Calculated properties

## ScPb2TaO6 in Amm2, +2% isotropic strain within the (001) plane
PBE results
computed smallest direct gap: 2.930 eV

## Y3AlN4 in P-43m
LDA (VWN) results
computed smallest direct gap: 0.642 eV

## AlBNAs in P-6m2, +0.5% biaxial strain in the (0001) plane
PBE+D3 results
computed smallest direct gap: 0.856 eV

## zirconium disulphide in P21/c, -1.6% isotropic strain within the (010) plane
PBE0@PBE results
computed smallest direct gap: 2.518 eV

## W2Se3Te, sheet, +0.8% biaxial strain in its plane
LDA results
computed smallest direct gap: 1.355 eV

## hafnium(IV) oxide in P3121
B3LYP results
computed smallest direct gap: 6.329 eV
measured: HfO2 (phase not stated): smallest direct gap 5.9 eV

## TiO2 in P3221, -0.8% uniaxial strain along [1-100]
GFN1-xTB (tight binding) results
computed smallest direct gap: 3.199 eV
measured: unstrained TiO2 (anatase, I41/amd): smallest direct gap 3.98 eV (experiment quoted from earlier work)

## GaAlO3 in R32
HSE06@PBE results
computed smallest direct gap: 5.968 eV
measured: GaAlO3 (alloy, R-3c): band gap 6.45 eV (film, XPS energy-loss onset)

## BaSrHfSnO6 in Pmmm, +1.6% uniaxial strain along [010], other dimensions held
HSE06@PBE results
computed smallest direct gap: 5.164 eV

## WMoS2Se2 in P3m1
LDA results
computed smallest direct gap: 1.440 eV
measured: WMoS2Se2 (alloy, P63/mmc): optical gap 1.74 eV (nanostructure, UV-Vis absorbance)

## CuAu-ordered GaAlAs2
HSE06@PBE results
computed smallest direct gap: 1.969 eV

## MgBe2As2 in P-3m1
HSE06@PBE results
computed smallest direct gap: 3.145 eV

## zinc-blende ZnS in F-43m, -1% uniaxial strain along [111]
GW (G₀W₀@PBE) results
computed smallest direct gap: 3.315 eV
measured: unstrained ZnS (F-43m): band gap 3.7 eV (295 K, optical transmission)

## Al6As2PSb3 in Cm, +0.75% shear, axes [100] and [010]
PBE+D3(BJ) results
computed smallest direct gap: 0.433 eV

## La2ScAlO6 in R-3, +1.6% biaxial strain in the (0001) plane
HSEsol results
computed smallest direct gap: 6.013 eV

## ScAlBN3 in P3m1
rev-vdW-DF2 results
computed smallest direct gap: 1.375 eV